Simulation summary

crystal	symmetry	system	method	remark	result	measured
CuAlSSe	R3m	-2.25% biaxial strain in the (11-20) plane	PBEsol+D3(BJ)	-	strain energy E$_s$ 7.476 meV/atom; ⟨σ$_∥$⟩ (tension positive) -2.609 GPa	-
titanium iridium silicide Ti$_7$IrSi$_8$	Pm	-	MACE-MPA-0 (machine-learned potential)	-	bulk elastic modulus 145 GPa	-
ordered GaAs$_{0.8}$Sb$_{0.2}$	R3m	-	GFN1-xTB (tight binding)	-	atomic volume 25.1 Å^3/atom	-
Sc-Au-Zn compound ScAuZn	P6$_3$/mmc	-	GGA-PBE	-	density of states N(E) averaged over approximately E$_F$ ± 0.2 eV 0.547 states/eV per atom	-
indium aluminum oxide InAlO$_3$	R3	biaxially strained by +0.75% in the (0001) plane	GGA-PBEsol	-	unit-cell parameter a 5.293 Å; c 13.57 Å; crystal density 5.742 g/cm3; avg. NN distance r$_{NN}$ 1.965 Å; shortest O–X distance (X in the first shell) 1.913 Å; d$_{max}$ from O to its first coordination shell 2.188 Å	-
tin cadmium oxide Sn$_3$CdO$_4$	P4mm	-	rVV10	-	crystal density 5.941 g/cm3; avg. NN distance r$_{NN}$ 2.250 Å; unit-cell parameter a 3.967 Å; mean Cd-site bond distance (CN = 4) 2.217 Å	-
ordered MgSn$_{0.5}$Si$_{0.5}$O$_3$	R3	uniaxial strain ∥ [0001]: +3.6%	GGA-PBE	without LO-TO splitting	highest phonon wavenumber at q = 0 (without LO–TO splitting) 657 cm-1	-
Sn$_3$Si$_4$Ge$_7$	R3m	biaxially strained by -0.8% in the (0001) plane	GGA-PBE	-	unit-cell parameter a 4.111 Å; c 71.42 Å; crystal density 4.655 g/cm3; avg. NN distance r$_{NN}$ 2.490 Å; shortest Si–X distance (X in the first shell) 2.412 Å; d$_{max}$ from Si to its first coordination shell 2.489 Å	-
ScGaAl2O6	R3	-	SevenNet-0 (machine-learned potential)	-	bulk elastic modulus 205 GPa	-
ordered In$_{0.5}$Ga$_{0.25}$Al$_{0.25}$N	P3m1	P3m1-ordered, unlike-pair fraction 10%	GFN1-xTB (tight binding)	-	atomic volume 14.9 Å^3/atom	-
magnesium chromium oxide MgCr$_2$O$_4$	I4$_1$/amd	biaxially strained by +1% in the (001) plane	GGA-PBEsol	-	CBM effective mass 0.92 m0	-
LaAs$_2$FeO$_6$	R3m	-	PET-OMat-S (machine-learned potential)	-	lowest zone-centre optic mode frequency (negative when imaginary) 51.21 cm-1	-
Fe2ZrWO8	Amm2	-	HSE	not the ground state	calculated band gap 2.98 eV	-
GeSe	-	ultrathin sheet	GGA-PBE	doubtful	ionization potential (IP) 6.06 eV	-
tetragonal HfO$_2$	-	uniaxial strain ∥ [001]: +2%	TASK	-	calculated minimum direct band gap 6.114 eV	unstrained HfO2 (monoclinic, P21/c): smallest direct gap 5.61 eV (powder, 300 K, diffuse reflectance)
Ga$_4$PN$_3$	P$\bar{4}$3m	external pressure of 15 GPa	GGA-PBE	without LO-TO splitting	highest phonon wavenumber at q = 0 (without LO–TO splitting) 605 cm-1	-
WZrS2Te2	Pm	on the lattice of WMoS2Te2	r2SCAN+rVV10	-	density of states N(E) averaged over approximately E$_F$ ± 0.4 eV 0.284 states/eV per atom	-
RuHfSr2O6	C2/m	-	r²SCAN	-	density of states N(E) averaged over approximately E$_F$ ± 0.2 eV 0.277 states/eV per atom; spin polarisation in the vicinity of the Fermi level -100 %; largest local magnetic moment (spin contribution) 1.456 μB	-
HfZrCSe	R3m	biaxially strained by +1.2% in the (0001) plane	SevenNet-0 (machine-learned potential)	-	atomic volume 16.7 Å^3/atom	-
ordered AlSe$_{0.5}$S$_{0.5}$	Pmn2$_1$	-	DFT-LDA	-	calculated minimum direct band gap 1.751 eV	-
ordered Ta$_{0.25}$Nb$_{0.75}$N	Pmm2	uniaxial strain ∥ [010]: +3%	SCAN	-	calculated band gap 0.53 eV	-
tin titanium oxide SnTiO$_3$	Amm2	-	GGA-PBEsol	-	CBM effective mass 0.97 m0	-
ordered Na$_{0.5}$Li$_{0.5}$TaO$_2$	P$\bar{3}$m1	biaxially strained by +0.8% in the (0001) plane	PET-OMat-S (machine-learned potential)	-	atomic volume 10.6 Å^3/atom	-
beta-Si$_3$N$_4$	-	P63 starting geometry	GGA-PBEsol	-	formation enthalpy -1.26 eV per atom	formation enthalpy -828 kJ/mol (powder, 298.15 K, fluorine combustion calorimetry)